- tetragonal Al2 As2 Ga1 P1 (#119): GFN1-xTB (tight binding) average volume per atom 22.2 Å³/atom
- SrPdP (I41md), -1.5% uniaxial strain along [100]: MS2 average volume per atom 21.5 Å³/atom
- orthorhombic Ge1 Se1 (#31): optB88-vdW average volume per atom 24.4 Å³/atom; vs expt.: Ge1 Se1 (Pnma): volume 22.57 Å³/atom (diffraction)
- orthorhombic Ir1 Ni1 W2 (#25), ε_[100] = -3%, uniaxial: HSE12s average volume per atom 13.6 Å³/atom
- cubic Al1 Fe1 Ni1 Ti1 (#216), +4.5% (001) biaxial strain: LDA average volume per atom 12.3 Å³/atom
- In3AsS2Se4 (Cm): BEEF-vdW average volume per atom 27.2 Å³/atom
- orthorhombic Cd2 S2 Se2 Sn1 (#42): GGA-PBEsol average volume per atom 27.2 Å³/atom
- cubic Nb1 Ni5 (#216), under 6 GPa: optB86b-vdW average volume per atom 11.4 Å³/atom
- ScPtPd2 (P4/mmm), at 10 GPa: GGA-PBEsol average volume per atom 14.6 Å³/atom
- rhombohedral Nb1 Te2 (#160): rVV10 average volume per atom 28.0 Å³/atom; vs expt.: Nb1 Te2 (C2/m): volume 26.20 Å³/atom (diffraction)
- half-Heusler ScAuSn (F-43m), at 8 GPa: HSE06 average volume per atom 21.0 Å³/atom; vs expt.: ScAuSn (F-43m) at ambient pressure: volume 22.04 Å³/atom (diffraction)
- orthorhombic B4 Cr1 (#71), +1.6% (001) biaxial strain: PET-OMAD-S (machine-learned potential) average volume per atom 7.5 Å³/atom; vs expt.: unstrained B4 Cr1 (Immm): volume 7.48 Å³/atom (293 K, diffraction)
- chalcopyrite AgGaTe₂: PET-MAD-S 1.6 (machine-learned potential) average volume per atom 30.8 Å³/atom; vs expt.: volume 29.51 Å³/atom (diffraction)
- tetragonal Cl1 Fr2 I4 Nb1 Se1 (#107): r²SCAN average volume per atom 42.5 Å³/atom
- MgCu2O3 (Pmmn): r²SCAN average volume per atom 10.0 Å³/atom; vs expt.: volume 9.94 Å³/atom (diffraction)
- tetragonal ordered Sr₀.₂₅Ca₀.₇₅S (#123), ε_[110] = -1.5%, uniaxial: HSE06 average volume per atom 24.0 Å³/atom